Compound & Symmetry & Theory & Volume [Å³/atom] & lab value \\
\hline
Mn2VO5 & C2/c & PBE+U & 12.9 & - \\
Ba3Pb4Te5Se2 & R3m & r2SCAN+rVV10 & 36.0 & - \\
Te2SO7 & Pmn2_1 & r2SCAN+rVV10 & 14.2 & volume = 14.33 Å³/atom (diffraction) \\
Li2Ge2Se5 & C2 & r²SCAN & 25.6 & - \\
Ba4Mo9S22 & Cm & r2SCAN+rVV10 & 21.3 & - \\
Ta5Os3C & P6_3/mcm & r²SCAN & 15.4 & - \\
NaCu4S4 & P-3m1 & r²SCAN & 17.0 & - \\
ordered SrHf0.5Ti0.5O3 & P4/mbm & r²SCAN & 12.8 & - \\